r²SCAN predicts that CaRh3Ge2 (space group P6/mmm) has a lattice constant a of 5.634 Å, a lattice constant c of 3.717 Å, a density of 8.031 g/cm³ and a mean distance to the nearest neighbour of 2.600 Å.
In experiments on LaSb2 (Cmce), the formation enthalpy is -276 kJ/mol (300 K, direct-reaction isoperibol calorimetry). PET-OMat-S (machine-learned potential) predicts that LaSb2 (space group P4/nmm) has a formation energy of -0.78 eV/atom.
r²SCAN gives Cd2NiO3 (space group P-3m1) (collinear uudd ordering) a largest spin moment on one atom of 1.663 μB and an energy relative to the parallel start of 4.788 meV per Ni atom.
Experiment gives Al (Fm-3m) a bulk modulus of 72 GPa (298 K). PBEsol gives face-centered cubic Al a bulk modulus of 83 GPa.
r²SCAN predicts that CsSrBr3 (space group P4/mbm) has an onset of strong absorption (10 per μm) of 5.995 eV, a reflectance at 589 nm of 7.185 %, a refractive index at 589 nm of 1.732, an extinction coefficient at 589 nm of 0.000, a refractive index at 193 nm of 2.550 and an extinction coefficient at 193 nm of 0.507.
r²SCAN gives Ag3C (space group P6322) a volume of 15.6 Å³/atom.
r²SCAN+rVV10 gives pyrite-type PtN2 (biaxially strained by -1.5% in the (111) plane) a mean electron effective mass of 0.46 m_e.
WC predicts that LaMg5Ga2 (space group Immm) has a volume of 22.9 Å³/atom.